Computed values

LuGa2 (Imma) / DFT-PBEsol / volume per atom: 18.6 Å³ per atom
Sn2Cu5S7 (C2) / DFT-r2SCAN / volume per atom: 19.5 Å³ per atom [expt.: volume = 19.59 Å³/atom (293 K, diffraction)]
PtAcLaGe (Amm2) / DFT-r2SCAN / volume per atom: 27.9 Å³ per atom
AlMg2TeI5 (Cm) / r²SCAN+rVV10 / volume per atom: 39.9 Å³ per atom
AgNi3Ge (P-3) / r²SCAN+rVV10 / volume per atom: 12.2 Å³ per atom
AuCu3-type Ga3Lu / DFT-r2SCAN / volume per atom: 18.0 Å³ per atom [expt.: volume = 18.11 Å³/atom (diffraction)]
NiZrP (Pnma) / DFT-r2SCAN / volume per atom: 14.1 Å³ per atom
AuBaH (P63/mmc) / r²SCAN+rVV10 / volume per atom: 22.2 Å³ per atom